{"formula": "Zr₂Cu₆Be₁₁", "sg": "R3m, rhombohedral", "xc": "DFT (r2SCAN)", "volume [Å³ per atom]": 10.7}
{"formula": "double perovskite Sr2AlTaO6", "sg": "Fm-3m", "xc": "DFT (r2SCAN)", "volume [Å³ per atom]": 11.8}
{"formula": "MgBe2Sb2", "sg": "P-3m1", "xc": "DFT (r2SCAN)", "volume [Å³ per atom]": 20.3}
{"formula": "BaBiAuTe₃", "sg": "Cmcm, orthorhombic", "xc": "r2SCAN+rVV10", "volume [Å³ per atom]": 32.3}
{"formula": "NpB₆", "sg": "Pm3̄m, cubic", "xc": "DFT (r2SCAN)", "volume [Å³ per atom]": 9.9}
{"formula": "Mn₂MoCl₇", "sg": "C2, monoclinic", "xc": "r2SCAN+rVV10", "volume [Å³ per atom]": 22.4}
{"formula": "LaPt₂Si₂", "sg": "P4/nmm, tetragonal", "case": "spin-restricted", "xc": "DFT-PBE", "volume [Å³ per atom]": 18.5}
{"formula": "K₂TlBrF₄", "sg": "P4/mmm, tetragonal", "xc": "DFT (r2SCAN)", "volume [Å³ per atom]": 18.5}
{"formula": "AgNi₄O₅", "sg": "C2/m, monoclinic", "xc": "DFT (r2SCAN)", "volume [Å³ per atom]": 9.7}
{"formula": "La₄Ga₉Ge", "sg": "Amm2, orthorhombic", "xc": "DFT (r2SCAN)", "volume [Å³ per atom]": 22.4}
{"formula": "NiSiP₄", "sg": "P2₁/c, monoclinic", "xc": "DFT (r2SCAN)", "volume [Å³ per atom]": 14.5}
{"formula": "Hg₆Ge₃Se₁₁", "sg": "P1, triclinic", "xc": "DFT (r2SCAN)", "volume [Å³ per atom]": 28.7}
{"formula": "TlAlAs₂O₆", "sg": "R3, rhombohedral", "xc": "r2SCAN+rVV10", "volume [Å³ per atom]": 14.4}
{"formula": "SrAuOBr", "sg": "R3m", "xc": "DFT-PBE", "volume [Å³ per atom]": 26.8}
{"formula": "Cr₅O₈", "sg": "P1̄, triclinic", "xc": "DFT (r2SCAN)", "volume [Å³ per atom]": 9.7}
{"formula": "BaAl₂Ge₂", "sg": "I4/mmm, tetragonal", "xc": "DFT (r2SCAN)", "volume [Å³ per atom]": 23.8, "experiment": "volume = 23.56 Å³/atom (diffraction)"}
{"formula": "BaInO2Cl", "sg": "P63/mmc", "xc": "DFT (r2SCAN)", "volume [Å³ per atom]": 22.8}
{"formula": "ZrPdZn₂", "sg": "Cmcm, orthorhombic", "xc": "DFT (r2SCAN)", "volume [Å³ per atom]": 16.4}
{"formula": "Ho₄OsZn₃", "sg": "P4/mmm, tetragonal", "xc": "DFT (r2SCAN)", "volume [Å³ per atom]": 21.2}
{"formula": "Mn₂O₃", "sg": "C2/c, monoclinic", "xc": "r2SCAN+U", "volume [Å³ per atom]": 10.6, "experiment": "Mn2O3 (Ia-3): volume = 10.48 Å³/atom (diffraction)"}
{"formula": "YGeAs", "sg": "P3m1, trigonal", "xc": "DFT (r2SCAN)", "volume [Å³ per atom]": 25.0}
{"formula": "Au2O3", "sg": "Fdd2", "xc": "DFT-PBE", "volume [Å³ per atom]": 13.9, "experiment": "volume = 12.95 Å³/atom (diffraction)"}
{"formula": "SrNi₄PtSb₃", "sg": "Amm2, orthorhombic", "xc": "DFT (r2SCAN)", "volume [Å³ per atom]": 18.5}
{"formula": "ScHS", "sg": "P-6m2", "xc": "DFT (r2SCAN)", "volume [Å³ per atom]": 12.5}
{"formula": "ZrVSi", "sg": "I4/mmm, tetragonal", "xc": "DFT (r2SCAN)", "volume [Å³ per atom]": 16.3, "experiment": "ZrVSi (P4/nmm): volume = 16.41 Å³/atom (diffraction)"}
{"formula": "La₂ErO₃(BO₃)", "sg": "C2/m, monoclinic", "xc": "DFT-PBE", "volume [Å³ per atom]": 15.1}
{"formula": "MgBe₂N₂", "sg": "I4/mmm, tetragonal", "xc": "r2SCAN+rVV10", "volume [Å³ per atom]": 10.6, "experiment": "MgBe2N2 (P-3m1): volume = 7.70 Å³/atom (diffraction)"}
{"formula": "SrBiSb", "sg": "P2₁/m, monoclinic", "xc": "DFT (r2SCAN)", "volume [Å³ per atom]": 33.5}
{"formula": "NaCuFe₂O₄", "sg": "P2₁, monoclinic", "xc": "DFT (r2SCAN)", "volume [Å³ per atom]": 14.1}
{"formula": "KZnP", "sg": "P213", "xc": "HSEsol", "volume [Å³ per atom]": 23.5, "experiment": "KZnP (P63/mmc): volume = 24.48 Å³/atom (diffraction)"}
{"formula": "Hg₂OI", "sg": "C2/c, monoclinic", "xc": "DFT-PBE", "volume [Å³ per atom]": 28.1, "experiment": "volume = 25.21 Å³/atom (diffraction)"}
{"formula": "Sr₂Br₃", "sg": "C2/m, monoclinic", "xc": "HSEsol", "volume [Å³ per atom]": 38.9}